{"compound": "rhombohedral ZnMgO2", "space_group": "R-3m", "system": "+4.5% uniaxial deformation along [0001]", "method": "r2SCAN+rVV10", "calculated smallest direct gap [eV]": 3.034, "experiment": "ZnMgO2 (alloy, P63mc): band gap 4.5 eV (film)"}
{"compound": "orthorhombic Zr2PbBaO6", "space_group": "Pmm2", "method": "GW (G0W0@PBEsol)", "calculated smallest direct gap [eV]": 4.681}
{"compound": "tetragonal Al2AsP", "space_group": "P-4m2", "method": "r2SCAN meta-GGA", "calculated smallest direct gap [eV]": 1.808}
{"compound": "orthorhombic Hg2CdMgS4", "space_group": "Pmm2", "system": "keeping the MgCdHg2Se4 lattice", "method": "HSE06@PBE", "calculated smallest direct gap [eV]": 1.282}
{"compound": "tetragonal MoLaNaO5", "space_group": "P4/nmm", "method": "r2SCAN meta-GGA", "calculated smallest direct gap [eV]": 3.479}
{"compound": "WSTe", "system": "nanosheet, under an in-plane biaxial strain of -1%", "method": "DFT (PBE)", "calculated smallest direct gap [eV]": 1.671}
{"compound": "ScInSe2Te", "space_group": "R3m", "method": "DFT-LDA", "remark": "doubtful: the gap is so narrow that the bands may be crossed or inverted", "calculated smallest direct gap [eV]": 1.120}
{"compound": "B4 MgO", "method": "vdW-DF", "calculated smallest direct gap [eV]": 3.480, "experiment": "MgO (Fm-3m): band gap 7.8 eV (direct)"}
{"compound": "cinnabar HgTe", "method": "GW (G0W0@PBEsol)", "calculated smallest direct gap [eV]": 1.245, "experiment": "HgTe (F-43m): band gap 0.0 eV (300 K)"}
{"compound": "trigonal BAs", "space_group": "P3m1", "method": "rev-vdW-DF2", "calculated smallest direct gap [eV]": 0.682, "experiment": "BAs (zinc blende, F-43m): smallest direct gap 4.12 eV (300 K, spectroscopic ellipsometry)"}
{"compound": "orthorhombic ZnSn3O4", "space_group": "Pmm2", "system": "(001) biaxial strain, ε = +2%", "method": "PBE0@PBE", "calculated smallest direct gap [eV]": 3.142}
{"compound": "trigonal Al7GaN8", "space_group": "P3m1", "system": "at 4.5 GPa", "method": "DFT (PBE)", "calculated smallest direct gap [eV]": 3.526}